r2SCAN meta-GGA run on Co13Mn6 (R-3) finished: volume = 11.6 Å³/atom
r2SCAN meta-GGA run on ZnHf3C2 (P63/mmc) finished: volume = 15.2 Å³/atom
r2SCAN meta-GGA run on Zr4SiCN4 (P3m1) finished: volume = 11.9 Å³/atom
r²SCAN+rVV10 run on Mn2GeTe4 (Pnma) finished: volume = 28.7 Å³/atom
r²SCAN+U run on CuBiO2 (P21/m) finished: volume = 17.1 Å³/atom
r2SCAN meta-GGA run on CdMgAgTlSe4 (P-42c), non-spin-polarized finished: volume = 28.4 Å³/atom
r2SCAN meta-GGA run on Al2Ni6Ho3 (Im-3m) finished: volume = 15.6 Å³/atom; vs experiment: volume 15.96 Å³/atom (diffraction)
r²SCAN+rVV10 run on MgLiTeBr (Pca21) finished: volume = 29.1 Å³/atom
r²SCAN+U run on La2MgSnO6 (P21/c) finished: volume = 13.0 Å³/atom
r²SCAN+rVV10 run on HfSbTe4 (P2/m) finished: volume = 32.2 Å³/atom
r2SCAN meta-GGA run on TiNbO4 (P21/c) finished: volume = 11.2 Å³/atom
r2SCAN meta-GGA run on GaCo3Ta3SiAs (C2221) finished: volume = 14.9 Å³/atom
rev-vdW-DF2 run on Sn2IrBa (Cmcm) finished: volume = 26.4 Å³/atom
r2SCAN meta-GGA run on brannerite-type magnesium metavanadate (C2/m) finished: volume = 11.2 Å³/atom; vs experiment: volume 11.28 Å³/atom (diffraction)
r2SCAN meta-GGA run on Li2Mo3Se4 (P-1) finished: volume = 18.8 Å³/atom
HSE06 hybrid DFT run on Sn15RhMg7TlO40 (Pm) finished: volume = 13.0 Å³/atom
r²SCAN+rVV10 run on AcLuS3 (Pnma) finished: volume = 23.6 Å³/atom
r2SCAN meta-GGA run on Mg2Hf3N2 (R-3m) finished: volume = 16.2 Å³/atom
r2SCAN meta-GGA run on Mo3Li2S4 (P-1) finished: volume = 16.5 Å³/atom
r²SCAN+rVV10 run on AlZn2AgSe3S (Cm) finished: volume = 22.5 Å³/atom
HSE06 hybrid DFT run on CoCu11Sr3RbO16 (C2/m) finished: volume = 14.0 Å³/atom
r2SCAN meta-GGA run on Zr2TeO6 (P21/c) finished: volume = 12.8 Å³/atom
r2SCAN meta-GGA run on diniobium pentoxide (Pmmn) finished: volume = 14.0 Å³/atom; vs experiment: Nb2O5 (C2/c): volume 11.91 Å³/atom (diffraction)
HSE06 hybrid DFT run on In2CdSiP4 (Pmn21) finished: volume = 23.4 Å³/atom